formula & space group & system & theory & remark & ionization potential [eV] & experimental value \\
\hline
SnSi2 & Imm2 & (010) surface, 6.1 Å film, hydrogen-capped & BLYP & - & 4.70 & - \\
potassium titanium selenide (KTiSe2) & R3m, #160 & (11-20)-oriented surface, t_film = 3.7 Å & GGA-PBE & - & 3.53 & - \\
Bi2InSbTe6 & Cm, #8 & sheet, 2-layer & HSE06 & doubtful & 5.06 & - \\
ZrSiC2 & P3m1, #156 & (11-20)-oriented surface, t_film = 6.6 Å & HSE06 & doubtful: the cells may differ in a second way, such as a distortion that only some of them made, so their differences needn't come from the stated change & 3.95 & - \\
titanium oxide (TiO2) & Pnma, #62 & (001)-oriented surface, t_film = 13.5 Å & rSCAN & - & 6.98 & TiO2 (P42/mnm): ionisation energy = 7.57 eV (single crystal, (001) face, UPS work function plus XPS valence-band edge) \\
WHfO4 & Pmn21 & (100) surface, 4.6 Å film & GGA-PBE & - & 2.74 & - \\
cadmium arsenide (CdAs) & - & (010) film, ~8 Å thick & PBE+D4 & - & 4.37 & - \\
Bi2Sb4Se6Te3 & - & sheet & LDA & - & 5.91 & - \\
Al2GaP2As & Imm2, #44 & (010)-oriented surface, t_film = 5.9 Å & HSE06@PBE & - & 5.64 & - \\
Zn2PI & P3m1, #156 & (11-20)-oriented surface, t_film = 8.1 Å & PBE0@PBE & - & 6.31 & - \\
magnesium oxide (MgO) & F-43m, #216 & (110)-oriented surface, t_film = 4.9 Å & r2SCAN+D4 & - & 5.46 & MgO (Fm-3m): ionisation energy = 6.7 eV (MIES) \\
Pb2SSe & R-3m, #166 & (11-20)-oriented surface, t_film = 4.3 Å & GGA-PBEsol & - & 4.72 & - \\